First-principles data

## rutile GeO2
r2SCAN+D3(BJ)-ATM results
volume: 9.3 Å³/atom
expt.: volume 9.26 Å³/atom (diffraction)

## ZnBiI (space group Cmcm)
vdW-DF3-opt2 results
volume: 35.8 Å³/atom

## wurtz-stannite MgCu2SiS4, under biaxial strain of +1.5% in the (001) plane
DFT-r2SCAN results
volume: 19.0 Å³/atom
expt.: unstrained MgCu2SiS4 (Pmn21): volume 18.83 Å³/atom (293 K, diffraction)

## 4H-SnS2 (space group P6_3mc), under biaxial strain of +4.5% in the (0001) plane
r2SCAN+rVV10 results
volume: 24.2 Å³/atom

## ScRuGe (space group P-62m)
r2SCAN+rVV10 results
volume: 16.1 Å³/atom

## InAlP2 (space group I-42d), +1.5% biaxial strain in the (001) plane
DFT-HSE06 results
volume: 23.2 Å³/atom

## ZrCo2In (space group Immm)
DFT-PBEsol results
volume: 14.8 Å³/atom

## HgIn4As4S (space group R3m)
DFT-PBEsol results
volume: 27.7 Å³/atom

## BaMoO4 (space group P2_1/m)
DFT-r2SCAN results
volume: 17.2 Å³/atom
expt.: BaMoO4 (I41/a): volume 16.67 Å³/atom (298 K, diffraction)

## NbW3TiC5 (space group P3m1)
PET-OMat-S (machine-learned potential) results
volume: 10.8 Å³/atom

## LiSnAs (space group P3m1)
vdW-DF-C09 results
volume: 23.8 Å³/atom

## BaMgAgGe2 (space group I-4m2)
BEEF-vdW results
volume: 24.6 Å³/atom